Calculations on Ta₄MoPd (No. 123) with PBEsol (remark: without LO-TO splitting) yield a highest zone-center phonon of 219 cm-1.
Calculations on AuSn (No. 62) with LDA (remark: doubtful: it includes the strain energy of another functional's geometry) yield a formation energy of -0.19 eV/atom. When AuSn (P63/mmc) is measured, the formation enthalpy is -30.5 kJ/mol, or -0.158 eV per atom (at 273 K, by metal solution calorimetry).
With PBEsol, we obtain for Cr₂Co (No. 227) (-1.5% equibiaxial strain in (111)) a volume of 10.9 Å³/atom.
With r²SCAN+D4, we obtain for MgGaAlSeSTe2 (P1) a mean electronic relative permittivity of 6.024 and a long-wavelength refractive index (mean over directions) of 2.454.